| Formula | Space group | Method | Cell volume per atom [Å3/atom] | lab value |
|---|---|---|---|---|
| MgZr | R-3m | EAM (force field) | 21.8 | - |
| B1 PbSe | - | r²SCAN | 29.4 | volume 28.45 Å³/atom (120 K, diffraction) |
| TaWO4 | P-421m | r²SCAN | 11.5 | - |
| In2GaAl2P5 | R3m | GGA-PBEsol | 22.3 | - |
| Pb2HfTiO6 | P4mm | GGA-PBEsol | 13.3 | - |
| Ti2SO | Imm2 | GGA-PBEsol | 12.1 | - |
| PbSi3Ge2Sn2 | Fmm2 | GGA-PBEsol | 26.2 | - |
| WSSe | R3m | MACE-MPA-0+D3(BJ) (machine-learned potential) | 19.4 | - |